First-principles data

Q: What does DFT (r2SCAN) give for UPd2Si2 (space group I4/mmm)?
A: The density of states N(E) averaged over approximately EF ± 0.4 eV is 1.123 states/eV per atom and the maximum site-projected spin moment is 2.239 μ_B.
Measurements on UPd2Si2 (I4/mmm) find an ordered moment of 2.2 μB (for U, give or take 0.1, at 5 K, by neutron diffraction, on a single crystal).